[HSE06+SOC] Ba4OCl6 (P63mc), electrons: largest ratio of power factor to scattering time at 300 K = 5.7 ×10¹⁰ W/(m K² s), largest ratio of power factor to scattering time at 600 K = 14 ×10¹⁰ W/(m K² s), largest ratio of power factor to scattering time at 900 K = 22 ×10¹⁰ W/(m K² s)
[HSE06+SOC] HfTiS4 (P2/m), electrons: max. power factor/τ (Seebeck magnitude ≥ 100 μV/K, T = 300 K) = 19 ×10¹⁰ W/(m K² s)
[r2SCAN meta-GGA] VPd2 (No. 71), at 300 K: v_median of heat carriers along the axis of largest κ = 1.7 km s⁻¹, median phonon lifetime (heat-carrying modes, κ_max direction) = 5.9 ps
[r²SCAN+rVV10] MnZrSe3 (No. 11), at 300 K: v_median of heat carriers along the axis of largest κ = 1.4 km s⁻¹, median phonon lifetime (heat-carrying modes, κ_max direction) = 3.9 ps
[r²SCAN and HSE06] EuMgH4 (No. 36): maximum thickness-shear electromechanical coupling coefficient k² = 10.0 %, maximum e31,f = 0.85 C/m2, maximum energy harvesting figure of merit = 7.4 GPa
[r2SCAN meta-GGA] Rb2Si4O9 (No. 176), at 600 K: lattice thermal conductivity along the a axis = 2.5 W/(m·K), κL along b = 2.5 W/(m·K), lattice thermal conductivity along the c axis = 4.4 W/(m·K)
[r2SCAN meta-GGA] CdGa4As4S (No. 160): maximum phonon frequency = 369 cm-1, highest LO phonon frequency at Γ = 369 cm-1, mean vibrational frequency = 180 cm-1, Debye temperature ΘD based on the mean phonon frequency ⟨ω⟩ = 345 K, width of the largest phonon bandgap = 41 cm-1, zero-point energy (ZPE) = 33.4 meV per atom
[r2SCAN meta-GGA] Sr2AlRuO6 (No. 225): ΔE_hull = 0.0 meV per atom, energy of cohesion = 5.67 eV/atom, calculated density = 5.82 g/cm³
[r2SCAN meta-GGA] Sr6ScGa(BO3)6 (R-3), at 300 K: wavenumber below which modes carry 50% of the heat in a polycrystal with 100 nm grains = 61 cm-1, wavenumber below which modes carry 90% of the heat in a polycrystal with 100 nm grains = 196 cm-1
[r²SCAN+U+rVV10] CsCoCl3 (No. 194): V/N = 26.4 Å3/atom; vs lab value: volume 27.09 Å³/atom (diffraction)
[r2SCAN meta-GGA] SrCaLaBiO6 (No. 7) (remark: signs depend on the cell's orientation): e31 component of the piezoelectric stress tensor = -0.05 C/m2, e32 component of the piezoelectric stress tensor = -0.21 C/m2, e33 component of the piezoelectric stress tensor = -0.14 C/m2, e35 component of the piezoelectric stress tensor = 0.17 C/m2
[r2SCAN meta-GGA] RbBe2(BO3)F2 (No. 155) (remark: signs depend on the cell's orientation): 11 component of the linear electro-optic tensor r = -0.47 pm/V, 41 component of the linear electro-optic tensor r = 0.09 pm/V